{"formula": "chalcopyrite silver aluminum selenide", "case": "structure relaxed at the r²SCAN level", "xc": "r²SCANh", "calculated band gap [eV]": 2.38, "experiment": "band gap = 2.55 eV"}
{"formula": "Cu₆La₄MnS₁₀", "sg": "No. 2", "xc": "HSEsol", "calculated band gap [eV]": 2.45}
{"formula": "CdGe₂Na₂S₆", "sg": "No. 9", "xc": "r²SCANh", "calculated band gap [eV]": 3.47}
{"formula": "CsBi₄Te₆ (cesium bismuth telluride)", "sg": "No. 12", "xc": "HSE06+D3", "calculated band gap [eV]": 0.64, "experiment": "band gap = 0.1 eV (approximate value)"}
{"formula": "CsIO3", "sg": "R3m", "case": "on the r2SCAN structure", "xc": "PBEsol-1/2", "calculated band gap [eV]": 4.24, "experiment": "band gap = 4.2 eV (powder)"}
{"formula": "zircon terbium vanadate", "xc": "r²SCAN0", "remark": "4f levels left out", "calculated band gap [eV]": 5.69}
{"formula": "SrIn2O4", "sg": "Pnma", "case": "on the r2SCAN structure", "xc": "G0W0 from HSE06", "calculated band gap [eV]": 4.27, "experiment": "band gap = 3.6 eV (tunnel structure)"}
{"formula": "AlO₈Te₂V", "sg": "No. 14", "case": "geometry: r2SCAN-rVV10", "xc": "GLLB-SC", "calculated band gap [eV]": 3.91, "experiment": "band gap = 2.9 eV (UV-vis diffuse reflectance)"}
{"formula": "In₆S₇ (hexaindium heptasulfide)", "sg": "No. 11", "case": "structure relaxed at the r²SCAN level", "xc": "DD-RSH-CAM with spin-orbit coupling", "calculated band gap [eV]": 0.93, "experiment": "band gap = 0.75 eV (intrinsic dark conductivity)"}
{"formula": "Ge₂Na₂S₆Zn", "sg": "No. 9", "xc": "DFT (PBEsol)", "calculated band gap [eV]": 2.24, "experiment": "band gap = 3.25 eV"}
{"formula": "monoclinic copper germanium sulfide", "sg": "No. 9", "xc": "HSE06 hybrid DFT", "calculated band gap [eV]": 1.35, "experiment": "band gap = 1.59 eV (exciton photoluminescence)"}
{"formula": "CsCdAuS2", "sg": "Cmme", "case": "on the r2SCAN+rVV10 structure", "xc": "G0W0 from r²SCAN", "calculated band gap [eV]": 3.59, "experiment": "CsCdAuS2 (phase not stated): band gap = 3.0 eV"}
{"formula": "CdCl2-type cobalt chloride", "sg": "No. 166", "case": "at the r2SCAN+U+rVV10 geometry", "xc": "r²SCAN0", "calculated band gap [eV]": 5.78, "experiment": "optical gap = 3.35 eV (single crystal, charge-transfer absorption edge)"}
{"formula": "tephroite (manganese orthosilicate)", "xc": "r²SCAN0", "calculated band gap [eV]": 5.05}
{"formula": "spinel zinc gallate", "sg": "No. 227", "case": "structure relaxed at the r²SCAN level", "xc": "G0W0 from r²SCAN", "calculated band gap [eV]": 4.98}
{"formula": "ICl (iodine monochloride)", "sg": "No. 14", "xc": "SCAN", "calculated band gap [eV]": 1.94}
{"formula": "Na₃Li(SO₄)₂·6H₂O", "sg": "No. 161", "xc": "HSE06 hybrid DFT", "calculated band gap [eV]": 7.00}
{"formula": "AgTe₂Tl", "sg": "No. 119", "case": "geometry: r2SCAN-rVV10", "xc": "HSE06 hybrid DFT", "calculated band gap [eV]": 0.00, "experiment": "AgTe2Tl (phase not stated): band gap = 0.6 eV"}
{"formula": "cubic perovskite rubidium calcium fluoride", "xc": "HSE06+D3", "calculated band gap [eV]": 8.77, "experiment": "band gap = 10.9 eV"}
{"formula": "B₆P (boron subphosphide)", "sg": "No. 166", "case": "structure relaxed at the r²SCAN level", "xc": "HSE06 hybrid DFT", "calculated band gap [eV]": 3.22, "experiment": "band gap = 3.3 eV (boron carbide type, 300 K, indirect, E perpendicular to c, optical absorption)"}
{"formula": "T′-neodymium cuprate", "xc": "HSE06 hybrid DFT", "remark": "4f levels left out", "calculated band gap [eV]": 2.34}
{"formula": "sylvite (potassium chloride)", "xc": "HSE06 hybrid DFT", "calculated band gap [eV]": 6.41, "experiment": "band gap = 8.7 eV"}
{"formula": "geikielite (MgTiO3)", "sg": "R-3", "case": "on the r2SCAN structure", "xc": "HSE06 with spin-orbit coupling", "calculated band gap [eV]": 5.30, "experiment": "band gap = 3.7 eV (geikielite)"}
{"formula": "fluorite terbium dioxide", "sg": "No. 225", "case": "4f electrons treated as valence", "xc": "B3LYP", "calculated band gap [eV]": 2.45, "experiment": "optical gap = 2.0 eV (for charge transfer from O 2p to Tb 4f, at an unstated temperature, by diffuse reflectance)"}